Calculated properties

DFT-HSE06 predicts that In₂GaBNP₃ in No. 1 ((010) biaxial strain, ε = +1%) has a calculated smallest direct gap of 0.780 eV, an energy relative to the unstrained cell of 2.145 meV/atom and a mean in-plane stress, positive in tension of 2.019 GPa.
sX-LDA gives PbCdSe₂ in No. 59 a calculated smallest direct gap of 1.171 eV.
B3LYP predicts that ZnMgAsO4F in C2/c has a calculated smallest direct gap of 5.023 eV.
evGW@r2SCAN gives W₃S₂Se₂Te₂ in No. 156 (remark: doubtful: the step to a band edge, which was taken from another method's bands, may not hold here) a calculated smallest direct gap of 2.179 eV.
DFT (LDA) predicts that 2H-MoSSe in No. 186 has a calculated smallest direct gap of 1.533 eV.
DFT-HSE06 gives Ag₂SnTiTe₄ in No. 42 a calculated smallest direct gap of 0.690 eV and a hole mass (harmonic mean over directions) of 0.216 m_e.
DFT-HSE06 gives HgB4O7 in Cmcm a calculated smallest direct gap of 4.965 eV.
DFT-HSE06 gives Rb₂PbF₂I₄ in No. 139 a calculated smallest direct gap of 1.296 eV and a hole mass (harmonic mean over directions) of 0.837 m_e.
DD-RSH-CAM predicts that BaSrCa₄P₂Bi₂ in No. 107 has a calculated smallest direct gap of 1.612 eV.
MGGAC predicts that C₅H₄N₂O₃Se₂ in No. 2 (under 3 GPa pressure) has a calculated smallest direct gap of 2.655 eV.
DD-r2SCANH gives C₆H₄ClNO₂ in No. 1 a calculated smallest direct gap of 6.198 eV.
HSEsol predicts that S in No. 58 has a calculated smallest direct gap of 3.312 eV.
DFT-HSE06 predicts that Mg₂Cd₂HgTe₅ in No. 8 ((001) biaxial strain, ε = +2%) has a calculated smallest direct gap of 1.620 eV.
GW (G0W0@r2SCAN) predicts that Pb₃Si₃N₈ in No. 174 ((0001) biaxial strain, ε = -1.6%) has a calculated smallest direct gap of 1.341 eV.
DFT (LDA) predicts that Rb₂TlCl₅ in No. 107 (constrained to the Cs₂TlCl₅ lattice) has a calculated smallest direct gap of 2.404 eV.
DFT-HSE06 predicts that AuGaS₂ in No. 122 has a calculated smallest direct gap of 1.067 eV and a hole mass (harmonic mean over directions) of 0.371 m_e.
WC predicts that Sr₃ZrTi₂O₉ in No. 65 (under 6 GPa pressure) has a calculated smallest direct gap of 2.489 eV.
DFT-HSE06 predicts that Ba₂SiO₄ in No. 11 ((100) biaxial strain, ε = -1.2%) has a calculated smallest direct gap of 6.120 eV, an energy relative to the unstrained cell of 1.604 meV/atom and a mean in-plane stress, positive in tension of -1.027 GPa.
HSE06@PBE gives Ba₂TlPCl₂ in No. 187 ((0001) biaxial strain, ε = +3%) a calculated smallest direct gap of 1.096 eV.
GLLB-SC predicts that Cu₃AgZn₂Si₂Te₈ in No. 5 ((010) biaxial strain, ε = +0.5%) has a calculated smallest direct gap of 0.723 eV.
DFT-HSE06 gives Ga4B3As7 in R3m a calculated smallest direct gap of 1.053 eV.
B3PW91 gives HgV₂O₆ in No. 38 a calculated smallest direct gap of 3.095 eV.
r2SCAN+rVV10 gives C7H9NO2S in P1 (at 2 GPa) a calculated smallest direct gap of 4.148 eV.
HSE06@PBE predicts that KAuCl₄ in No. 14 (+2.4% uniaxial deformation along [010]) has a calculated smallest direct gap of 2.793 eV.
RS-DDH predicts that CsScTe₂ in No. 194 (constrained to the RbScTe₂ lattice) has a calculated smallest direct gap of 2.267 eV.
DFT (LDA) predicts that C₁₀H₁₀Br₂N₂ in No. 2 (under 3 GPa pressure) has a calculated smallest direct gap of 0.818 eV.
DFT-HSE06 gives NCl in No. 2 a calculated smallest direct gap of 4.438 eV.
DFT (LDA) gives Cs₂TlAlCl₆ in No. 225 (constrained to the Cs₂TlRhCl₆ lattice) a calculated smallest direct gap of 3.678 eV.
DFT-HSE06 gives Li₂In₂SiS₆ in No. 9 a calculated smallest direct gap of 3.296 eV, a shear modulus (Hill average) of 18.29 GPa, a Young's modulus (Hill average) of 45.21 GPa, a Poisson's ratio (Hill average) of 0.236, a longitudinal speed of sound in a polycrystal of 4.120 km/s and a transverse speed of sound in a polycrystal of 2.422 km/s. When Li2In2SiS6 (Cc) is measured, the band gap is 3.61 eV.
r2SCAN0 gives rhombohedral LaAlO₃ (applied [11̄00]–[112̄0] shear of +2.4%) a calculated smallest direct gap of 6.330 eV. Experimentally, unstrained LaAlO3 (R-3c) has a band gap of 5.6 eV (single crystal, optical measurement).
DFT-HSE06 predicts that SnPt3Se8 in C2/m has a calculated smallest direct gap of 1.014 eV.
HSE06+D3 predicts that triclinic tetrathiafulvalene (C₆H₄S₄) (under 1.5 GPa pressure) has a calculated smallest direct gap of 2.575 eV and a hole mass (harmonic mean over directions) of 2.265 m_e.